{"compound": "PtS4Zr", "space_group": "P2/m, No. 10", "system": "-2% (100) biaxial strain", "method": "GW (G0W0@PBE)", "computed direct band gap [eV]": 1.399}
{"compound": "BrCuHLi", "space_group": "R3m, No. 160", "method": "PBE0", "computed direct band gap [eV]": 4.532}
{"compound": "monoclinic sodium hydroxide", "system": "uniaxial [001] strain of -0.8%", "method": "HSE06@PBE", "computed direct band gap [eV]": 4.611}
{"compound": "Ga4Sb3Bi", "space_group": "P-4m2", "method": "PBE0", "remark": "doubtful: the k-mesh, or the interpolation on it, may be too coarse", "computed direct band gap [eV]": 0.878}
{"compound": "CdO4Sn2Zn", "space_group": "I4mm, No. 107", "method": "HSE06@PBE", "computed direct band gap [eV]": 1.509}
{"compound": "PbSrHf2O6", "space_group": "P4/mmm", "system": "on the lattice of BaSrHf2O6", "method": "DFT (r2SCAN)", "computed direct band gap [eV]": 4.041}
{"compound": "Bi2O4RbTl", "space_group": "C2, No. 5", "system": "uniaxial [100] strain of +1%", "method": "DFT (PBE)", "computed direct band gap [eV]": 2.189}
{"compound": "lead zirconate (PbZrO3)", "space_group": "P4mm, No. 99", "method": "DFT (r2SCAN)", "computed direct band gap [eV]": 3.033}
{"compound": "germanium dioxide (GeO2)", "space_group": "P-3m1, No. 164", "method": "DFT (LDA)", "computed direct band gap [eV]": 3.023, "expt.": "GeO2 (rutile, P42/mnm): band gap = 4.68 eV"}
{"compound": "Al2GaInO6", "space_group": "Cm, No. 8", "system": "+1.5% (010) biaxial strain", "method": "DFT (LDA)", "computed direct band gap [eV]": 2.697}
{"compound": "LaYLu2O6", "space_group": "Pm", "system": "-1% uniaxial strain along [100]", "method": "DFT (PBE)", "computed direct band gap [eV]": 3.538}
{"compound": "Ag2Li7N3", "space_group": "R-3m, No. 166", "method": "GW (G0W0@PBE)", "computed direct band gap [eV]": 1.516}
{"compound": "F4GeMoN2", "space_group": "Amm2, No. 38", "method": "r2SCANh", "computed direct band gap [eV]": 3.753}
{"compound": "LuAP (LuAlO3)", "space_group": "R-3, No. 148", "method": "HSE03", "computed direct band gap [eV]": 6.560}
{"compound": "ordered Zr0.25Ti0.75O2", "space_group": "P2/m, No. 10", "system": "-1% (010) biaxial strain", "method": "DFT (r2SCAN)", "computed direct band gap [eV]": 2.423}
{"compound": "Al3As4In3P2", "space_group": "Cm, No. 8", "method": "DFT (PBEsol)", "computed direct band gap [eV]": 0.877}
{"compound": "Sn2Ge3SiN8", "space_group": "Cm", "system": "+2.4% uniaxial strain along [001]", "method": "HSE06@PBE", "computed direct band gap [eV]": 2.094}
{"compound": "S4Se2Sn3", "space_group": "P3m1, No. 156", "system": "+2.4% (0001) biaxial strain", "method": "HSE06@PBE", "computed direct band gap [eV]": 1.496}
{"compound": "β-quartz silica", "system": "+0.8% (0001) biaxial strain", "method": "GLLB-SC", "computed direct band gap [eV]": 9.856, "expt.": "unstrained SiO2 (P42/mnm): optical gap = 8.75 eV (single crystal, 290 K, optical absorption threshold)"}
{"compound": "double perovskite barium calcium tungstate", "space_group": "Fm-3m, No. 225", "system": "+0.8% (001) biaxial strain", "method": "DFT (PBEsol)", "computed direct band gap [eV]": 2.829, "expt.": "unstrained Ba2CaWO6 (I4/m): band gap = 3.6 eV (powder, diffuse reflectance)"}
{"compound": "Al3BN4", "space_group": "P-43m, No. 215", "method": "LAK", "computed direct band gap [eV]": 4.395}
{"compound": "ordered PbTe0.5S0.5", "space_group": "P4/mmm, No. 123", "method": "WC", "remark": "doubtful: the gap is so narrow that the bands may be crossed or inverted", "computed direct band gap [eV]": 0.028}
{"compound": "germanium monosulfide (GeS)", "space_group": "Fm-3m, No. 225", "system": "using the GeSe cell parameters", "method": "DFT (r2SCAN)", "computed direct band gap [eV]": 0.357, "expt.": "unstrained GeS (Pnma): smallest direct gap = 1.6 eV (single crystal, room-temperature absorption)"}
{"compound": "AlBr2Cl2Cu", "space_group": "Cm, No. 8", "method": "hybrid DFT (HSE06)", "computed direct band gap [eV]": 3.176, "expt.": "AlBr2Cl2Cu (alloy, P-42c): optical gap = 4.39 eV (diffuse reflectance onset)"}